First-principles data

[DFT-PBE] B8 Ce1 [R-3m]: average volume per atom = 8.2 Å^3/atom
[DFT-PBE] H4 N2 Te1 Zn1 [P2_1]: formation enthalpy = -0.20 eV per atom
[DFT-PBEsol] Al1 Na1 O2 [Pna2_1]: formation enthalpy = -2.60 eV per atom [measured: formation enthalpy = -1137.3 kJ/mol, or -2.9468 eV/atom (298 K)]
[DFT-r2SCAN] Cu1 Dy2 Ge4 O12 [P-1] (remark: 4f moments left out; the magnetic order is undecided): maximum local moment m_max = 0.71 μ_B, Js = 0.05 T, energy change from FM to the most stable non-FM ordering = 0.0 meV per magnetic atom
[DFT-r2SCAN] Au1 Li1 Sn1 [P6_3/mmc]: average volume per atom = 19.4 Å^3/atom [measured: volume = 19.01 Å³/atom (diffraction)]
[DFT-r2SCAN] La2 Mg3 Os1 [P4/mmm]: net magnetic moment μ = 0.00 Bohr magnetons per atom
[DFT-PBE] Cu1 N1 S1 Si1 [Pca2_1]: volumetric mass density = 3.69 g/cm³, atomization energy per atom = 4.69 eV per atom
[diffusion Monte Carlo on cohesion (with LDA's fixed nodes, against r2SCAN+rVV10)] As2 Be2 Ca1 [P-3m1]: DMC correction to the cohesive energy = -0.41 eV per atom